Ca3Au3In (space group Pnma), (301) surface; r2SCAN; work function: 3.2 eV
CaB5O7F3 (space group Cmc21); r2SCAN; bulk modulus: 49 GPa
BaYCuS3 (space group Cmcm), neutral Vac_{Cu}, Cu-rich; r2SCAN; formation energy: 1.1 eV
GdCo5 (space group P6/mmm); r2SCAN; volume: 14 Å³ per atom; vs experimental value: volume = 14.16 Å³/atom (diffraction)
Hf5ZrN6 (space group P3m1); r2SCAN; density: 12.63 g/cm³; energy above competing phases: 42 meV/atom; cohesive energy: 7.41 eV/atom; states at Fermi level: 0.30 per eV per atom
La3Ag3As4 (space group I-43d); HSE06; calculated least direct gap: 1.26 eV
L10 CoPt (space group P4/mmm), transition: Curie; r2SCAN linear response; mean-field Curie temperature by linear response: 1327 K; Curie-Weiss temperature by linear response: 1327 K; magnon bandwidth by linear response: 582 meV; spin-wave stiffness by linear response: 593 meV Å²
In4Se5S (space group P1); r2SCAN; volume: 30 Å³ per atom
Ba6ZrO8 (space group Fm-3m); r2SCAN; shear modulus: 41 GPa; Young's modulus: 106 GPa
La3O3Se(20-1) surface (space group C2/m); r2SCAN; surface energy: 0.5 J/m²
Ag2SnTe2Se (space group Cmc21); r2SCAN; magnetic moment: 0.0 μB per atom
Ag2NiMnO4 (space group P2/m); r2SCAN+U; formation energy: -1.2 eV per atom
Sr3Mn2O6 (space group I4/mmm); r2SCAN; density: 5.31 g/cm³; energy above competing phases: 22 meV/atom; cohesive energy: 5.32 eV/atom
NdSbO4 (space group P21/c), (012) surface; r2SCAN; surface energy: 1.2 J/m²
SmCuSn (space group P63mc); r2SCAN; bulk modulus: 81 GPa
BaPdGe2 (space group Pmmn); r2SCAN; magnetic moment: 0.0 μB per atom